DFT results

formula, symmetry, system, method, remark, result, experimental value
LiSrBr₃, #161, -, r²SCAN, -, high-frequency relative permittivity 3.00; frequency of the softest optical mode at the Brillouin-zone center 49 cm^-1; top of the phonon spectrum at Γ with the LO–TO correction applied 263 cm^-1; average frequency of the IR-active modes 97 cm^-1, -
LiZr₂NbIn₂, #123, -, PBEsol, -, enthalpy of formation -0.2 eV/atom, -
Sr₂RuRh₄B₄, #69, -, r²SCAN with the coupling to phonons, -, γ (r2SCAN) 19.40 mJ/(mol K²), -
Pd3In7, Im-3m, -, "r²SCAN, for the best-conducting or the mean polarisation", above a zero of ε1 at 0.92 eV that is too damped to count, ħω_p of the lowest plasmon (most conductive polarisation or polarisation average) 11.89 eV, -
RbAgAu₂Se₂, #12, -, r²SCAN+rVV10, -, magnetization M 0.0 μ_B/atom, -
orthorhombic HgO, -, -, r²SCAN+D4, -, calculated VBM–CBM gap 1.6 eV, band gap = 2.2 eV
Cs₄LuSc₃O₈, #1, -, GW (G₀W₀@r²SCAN), -, calculated VBM–CBM gap 5.7 eV, -
Pd₃Ti₂Te₄, #8, -, PBEsol, -, average volume per atom 24 Å³ per atom, -
CsCl-type NdZn, -, -, PET-OMat, -, MLIP-predicted thermal pressure coefficient αK_T at 300 K 2.29 MPa/K, -
LaOF, F-43m, temperature: 300, Boltzmann equation in PET-MAD (on a structure that the potential relaxed and DFT didn't), -, "directionally averaged lattice contribution to the thermal conductivity at 300 K (MLFF + BTE) 7.80 W/m-K; lattice thermal conductivity along the most conductive direction at 300 K from the Boltzmann transport equation with a machine-learned potential 7.80 W/m-K; smallest principal value of the MLIP-based BTE lattice thermal conductivity tensor at 300 K 7.80 W/m-K; κL,max/κL,min at 300 K (MLIP, BTE) 1.00; MLIP-BTE average κ_lat at 300 K with no isotope scattering 7.80 W/m-K; phonon ⟨Γ/ω⟩ at 300 K (MLIP, BTE) 3.4 %", -
TbZnAsO, #129, -, r²SCAN, 4f levels left out, calculated VBM–CBM gap 1.6 eV, -
CuMnP₂S₆, #5, -, r²SCAN+rVV10, -, average volume per atom 20 Å³ per atom, -
MoAlB MAB phase, #63, -, r²SCAN, -, bulk elastic modulus 225 GPa, "bulk modulus = 232.9 GPa (layered orthorhombic MoAlB, ceramic, 300 K, resonant ultrasound spectroscopy)"
PdS, P42/mmc, -, HSE06, -, calculated VBM–CBM gap 1.0 eV, PdS (P42/m): band gap = 1.6 eV
LuPt₂Au, #123, -, PBEsol, -, "square-wire resistivity ρ (w = 8 nm, T = 300 K) 39.7 μΩ cm", -
Ti7C4O4, P-3m1, -, r²SCAN+rVV10, -, crystal density 4.80 g/cm³; signed distance to the hull of all other phases (positive above) 94 meV per atom; E_coh per atom 7.06 eV/atom; total DOS at the Fermi energy 0.41 per eV per atom, -
GeP₂, #121, -, r²SCAN+rVV10, -, average volume per atom 22 Å³ per atom, -
LiCl, P63mc, gap: G0W0, "the Bethe-Salpeter equation (on r²SCAN's bands, from G0W0's gap)", -, calculated excitation energy of the lowest bright exciton (using the G0W0 quasiparticle gap) 8.13 eV, -
Bi₄Re₂O₁₃, #4, -, r²SCAN+rVV10, -, εs 26, -
MgSiF₆, #74, -, r²SCAN+rVV10, -, enthalpy of formation -3.5 eV/atom, -
ordered CaMg₀.₅Cd₁.₅, #194, -, r²SCAN, -, "r2SCAN electron-phonon resistivity at 300 K in the lowest-resistivity direction 16.47 μΩ cm; r2SCAN electrical resistivity anisotropy ratio (max/min) 1.17; ρph(77 K) from Ziman's formula with r2SCAN 3.36 μΩ cm; phonon-limited temperature coefficient of resistivity α (r2SCAN, 300 K) 0.35 % per K; Drude transport lifetime τtr at T = 300 K 14.4 fs; unscreened plasma frequency ωp from the r²SCAN functional 4.43 eV", -
LuBO3, P6322, -, HSE06, -, calculated VBM–CBM gap 7.0 eV, -
rock-salt NbC, Fm-3m, -, PBEsol, -, clean-limit coherence length 54 nm; λ × mean-squared phonon energy 1312 meV²; spread of SC gap Δ(k) over the FS 28 %; clean-limit London penetration depth 35 nm; electron-phonon-coupling-weighted log-average phonon energy 28.8 meV, -
OsSbP, #31, -, r²SCAN+rVV10, -, crystal density 10.59 g/cm³; E_coh per atom 5.26 eV/atom, -